First-principles data

Calculations on Ca3AgSn3Bi2 (space group P-62m) with r²SCAN+rVV10 yield a C_abs/V of a small sphere in water (400–700 nm) of 13 μm²/μm³ and a C_abs/V of a small sphere in water (700–1350 nm) of 9.2 μm²/μm³.

Measurements on Ca (Fm-3m) find a volume of 43.34 Å³/atom (diffraction). Calculations on Ca (space group R-3m) with DFT (r2SCAN) yield a V/N of 43.3 Å3/atom.